Task: estimate the LDA result for germanium selenide (space group R-3m, #166).
Answer: lowest zone-center optical phonon frequency (negative if imaginary) 70.48 cm^-1

Task: estimate the EAM (force field) result for PtAu2Cu9 (space group P-3m1, #164).
Answer: C44 27.06 GPa, Poisson's ratio (Voigt–Reuss–Hill average) 0.356, aggregate compressional wave velocity V_P 3.346 km s⁻¹, isotropic aggregate V_S 1.584 km s⁻¹ and Debye temperature from elastic constants 227.8 K

Task: estimate the r²SCAN+rVV10 result for Sn6AsP5 (space group Cm, #8).
Answer: average electron effective mass 0.11 m_e

Q: What does PBEsol give for TaW5 (space group P-3m1)?
A: The mean atomic volume is 16 Å³/atom.

Task: estimate the M06-SX result for AlGa2PO7 (space group Cm, #8).
Answer: calculated bandgap energy 6.6 eV

Q: What does PBEsol give for TlHfS2Cl (space group P2_1/m, #11)?
A: The lowest zone-center optical phonon frequency (negative if imaginary) is 26.64 cm^-1.

Q: What does r²SCAN+rVV10 give for BaPt2B2C (space group I4/mmm)?
A: The average DOS within approximately ±0.2 eV of the Fermi level is 0.146 states/eV per atom.

Q: What does r²SCAN+D3(BJ)-ATM give for Rb2NaTa3O9 (space group P-3m1, #164)?
A: The mean atomic volume is 13 Å³/atom.

Q: What does PBEsol+SOC give for AgMn2AlO4 (space group I-42m, #121) (remark: not the ground state)?
A: The net magnetic moment μ is 1.2 μ_B/atom.

Q: What does r²SCAN give for Sr2Si2As3P (space group C2)?
A: The formation energy per atom is -0.8 eV per atom.

Q: What does PBEsol give for AgCd2AlTe4 (space group I-42m, #121)?
A: The average electron effective mass is 0.08 m_e.

Task: estimate the rigid-ion Morse (force field) result for zinc metatitanate (space group Cmc2_1, #36) (uniaxial strain ∥ [010]: -1.5%) (remark: doubtful: it relaxed to a cell whose proportions differ from the given one's by over 8%).
Answer: mean atomic volume 10 Å³/atom

Q: What does r²SCAN give for NbRh3 (space group Pm-3m) (+1.5% biaxial strain in the (110) plane)?
A: The mean atomic volume is 15 Å³/atom.
Experimentally, unstrained NbRh3 (Pm-3m) has a volume of 14.34 Å³/atom (diffraction).

Task: estimate the rev-vdW-DF2 result for Pd2AuIn (space group P4/mmm, #123) (remark: doubtful).
Answer: average v_F 5.317 10⁵ m/s

Task: estimate the r²SCAN+rVV10 result for nickel diselenide (space group P-3m1, #164) (+2.4% (0001) biaxial strain).
Answer: average DOS within approximately ±0.2 eV of the Fermi level 0.455 states/eV per atom, average v_F 4.881 10⁵ m/s, energy difference ΔE with respect to the unstrained lattice 12.20 meV per atom and average in-plane normal stress (+ tensile, − compressive) 4.351 GPa

Q: What does HSE06 give for CsZn2BO3Cl2 (space group R32) (-0.5% biaxial strain in the (0001) plane) (remark: without LO-TO splitting)?
A: The highest optical phonon frequency at Γ is 1280 cm^-1.

Task: estimate the optPBE-vdW result for Sn2Nb2O7 (space group C2/m, #12).
Answer: mean atomic volume 15 Å³/atom

Task: estimate the PET-OMat-S (machine-learned potential) result for Au3AsTe4 (space group I-42m, #121).
Answer: lowest zone-center optical phonon frequency (negative if imaginary) 27.25 cm^-1

Task: estimate the PBEsol+SOC result for Co5Li (space group P4/mmm, #123).
Answer: average DOS within approximately ±0.2 eV of the Fermi level 1.039 states/eV per atom, maximum local spin moment 1.657 Bohr magnetons and maximum absolute site-resolved orbital moment m_orb 0.087 Bohr magnetons

Task: estimate the rev-vdW-DF2 result for HfNbTi2C4 (space group Pmm2, #25).
Answer: average DOS within approximately ±0.2 eV of the Fermi level 0.249 states/eV per atom

Task: estimate the PBEsol result for KAuTe (space group P6_3/mmc, #194) (remark: doubtful).
Answer: length of lattice vector c 9.770 angstrom
Measurements on it find a = 4.646, c = 9.744 Å (InNi2 (filled NiAs) type).

Q: What does r²SCAN+D3(BJ) give for Be8SeO7 (space group P3m1)?
A: The average electron effective mass is 0.59 m_e.

Q: What does LDA give for beta-tin (space group I4_1/amd, #141) (+1.6% (100) biaxial strain) (remark: without LO-TO splitting)?
A: The highest optical phonon frequency at Γ is 129 cm^-1.
Experiment gives Sn (β-Sn, I41/amd) a highest zone-centre phonon of 126.6 cm⁻¹ (Γ5 mode, zero-pressure value of fit to pressure data, Raman spectroscopy).

Task: estimate the mBEEF result for Ti2Nb4N3 (space group Cm, #8).
Answer: mean atomic volume 13 Å³/atom

Task: estimate the SevenNet-0 (machine-learned potential) result for IrO2 (space group P42/mnm).
Answer: mean atomic volume 11 Å³/atom
Measurements on IrO2 (P42/mnm) find a volume of 10.68 Å³/atom (diffraction).

Q: What does LDA give for ordered Ge0.5Si1.5C3 (space group Cm, #8) (at 10 gigapascals)?
A: The average DOS within approximately ±0.2 eV of the Fermi level is 0.141 states/eV per atom.

Task: estimate the HISS result for MgRhCuGa (space group Pmmm, #47) (remark: doubtful: it relaxed to a cell whose proportions differ from the given one's by over 8%).
Answer: calculated bandgap energy 0.0 eV

Q: What does PBEsol give for ordered Ge0.5Si2.5C (space group Amm2, #38) (at 1.5 gigapascals)?
A: The lowest zone-center optical phonon frequency (negative if imaginary) is 68.21 cm^-1.

Q: What does PBEsol give for Cd4Bi (space group P-3m1, #164)?
A: The lowest zone-center optical phonon frequency (negative if imaginary) is 17.30 cm^-1.

Task: estimate the PBEsol result for Sn3Si5 (space group I-42m).
Answer: lowest zone-center optical phonon frequency (negative if imaginary) 71.46 cm^-1

Task: estimate the BLYP+D3 result for silicon phosphide (space group R-3m, #166) (+1% (0001) biaxial strain).
Answer: energy difference ΔE with respect to the unstrained lattice 2.447 meV per atom and average in-plane normal stress (+ tensile, − compressive) 1.750 GPa

Task: estimate the r²SCAN result for CdZn3Se3Te (space group R3m).
Answer: average electron effective mass 0.12 m_e